Computed values

1. calcium lead telluride (CaPb2Te3) (No. 71): PET-OMat-S (machine-learned potential) volume 34.7 Å³ per atom
2. C6Br4S4 (No. 14): rVV10 formation energy 0.17 eV per atom
3. Cd4Zn3S6Se (No. 160): r2SCAN formation energy -0.82 eV per atom
4. Ta-Mo compound Ta4Mo3 (No. 160): TM density of states within about 0.2 eV of the Fermi level 0.850 states/eV per atom
5. C6F8O4 (P-1): rVV10 volume 11.9 Å³ per atom
6. magnesium vanadium nitride (MgVN2) (No. 166), spins alternating (10-11) planes: HSE06 magnetic moment 0.00 μB per atom
7. W-Pt-Rh compound W6PtRh (No. 123), at 4.5 GPa: vdW-DF3-opt1 density of states within about 0.2 eV of the Fermi level 0.894 states/eV per atom
8. copper gold bismuth telluride (CuAuBi2Te6) (No. 8), +0.8% uniaxial strain along [001]: CHGNet 0.3.0 (machine-learned potential) (remark: doubtful: it relaxed to a cell whose proportions differ from the given one's by over 8%) energy relative to the unstrained cell 0.070 meV/atom, uniaxial stress, positive in tension 0.077 GPa
9. Ti3Nb3Pt2 (Pmm2): r²SCAN+SOC formation energy -0.63 eV per atom
10. Zr-Cr-Hf-Mn compound Zr2CrHf2Mn (No. 63): HSE06 (remark: doubtful: it relaxed to a cell whose proportions differ from the given one's by over 8%) density of states within about 0.4 eV of the Fermi level 0.712 states/eV per atom
11. SrCa3Ir2Ag2N2 (No. 69): r2SCAN lattice constant a 7.538 Å, lattice constant b 10.20 Å, lattice constant c 10.41 Å, density 6.934 g/cm³, mean distance to the nearest neighbour 2.419 Å
12. ZrCoGe (P63/mmc): HSE06 (remark: doubtful: a missing or small moment may come from starting with too little spin, or none) density of states within about 0.2 eV of the Fermi level 0.566 states/eV per atom
13. Sc-Al-Co compound Sc2AlCo3 (No. 166): TM density of states within about 0.2 eV of the Fermi level 1.132 states/eV per atom
14. calcium gallium nitride (Ca5Ga2N4) (No. 64): MS0 calculated band gap 0.00 eV
15. C10H6Cl2CuI4N2 (P-1): r²SCAN+D3(BJ) largest spin moment on one atom 0.577 μB
16. Mn-Ga-Pb compound Mn4GaPb3 (No. 146): r2SCAN formation energy 0.19 eV per atom
17. Ce-Ga compound CeGa (No. 63), -2% biaxial strain in the (001) plane: PBEsol lattice constant a 4.203 Å, lattice constant b 10.81 Å, lattice constant c 4.132 Å, density 7.426 g/cm³, mean distance to the nearest neighbour 2.804 Å, shortest distance from Ga to its first shell of neighbours 2.573 Å; vs experimental value: CeGa (Cmcm): a = 4.473, b = 11.339, c = 4.201 Å (on the paper's own axes)
18. Co-Ga compound CoGa2 (No. 70): PBEsol+DMFT largest lasting moment of a d shell in the paramagnet 0.159 μB, largest instantaneous moment of a d shell 1.378 μB, mass enhancement of the quasiparticles 1.280
19. Ga5SeS4 (No. 71): PET-OMAD-S (machine-learned potential) lowest optical phonon at the zone centre (negative if imaginary) 60.13 cm⁻¹
20. cadmium zinc sulfide (Cd3ZnS4) (No. 12): PET-OMAD-S (machine-learned potential) volume 18.7 Å³ per atom
21. NiIr2Si2 (P-3m1): PET-OMat-S (machine-learned potential) elastic constant C44 66.89 GPa, Poisson's ratio (Hill average) 0.345, longitudinal speed of sound in a polycrystal 5.116 km/s, transverse speed of sound in a polycrystal 2.490 km/s, elastic Debye temperature 347.6 K
22. Hf-V-Fe compound Hf3VFe4 (No. 123): N12 formation energy -0.31 eV per atom
23. Ti-Ni-Cu compound TiNiCu (No. 63): PBEsol formation energy -0.26 eV per atom
24. CdPb4Te2Se3 (No. 8): HSE06 mean distance from the Cd site to its 6 nearest neighbours 3.115 Å
25. Bi2S2Te (No. 71): PBEsol bulk modulus 39 GPa
26. Fe-Mn compound Fe2Mn (No. 12), -1.5% uniaxial strain along [010]: MEAM (force field) volume 12.0 Å³ per atom
27. Cd5Mg2STe6 (No. 8): PET-OMat-S+D3(BJ) (machine-learned potential) lowest optical phonon at the zone centre (negative if imaginary) 27.37 cm⁻¹
28. HgZn5S5Se (No. 156): AM05 hole mass (harmonic mean over directions) 0.443 m_e, median energy of the optical transitions 5.557 eV
29. CdSnSe (R3m): r2SCAN calculated band gap 0.00 eV
30. CaPb4Te5 (I4/m): PBEsol onset of strong absorption (10 per μm) 1.404 eV, reflectance at 589 nm 63.04 %, refractive index at 589 nm 5.437, extinction coefficient at 589 nm 4.173, refractive index at 193 nm 0.960, extinction coefficient at 193 nm 1.556
31. wurtzite manganese monotelluride, -1% biaxial strain in the (10-10) plane: LAK (remark: not the ground state) magnetic moment 2.50 μB per atom
32. Mg-La-Ru compound MgLa3Ru (No. 221): rSCAN density of states within about 0.2 eV of the Fermi level 0.924 states/eV per atom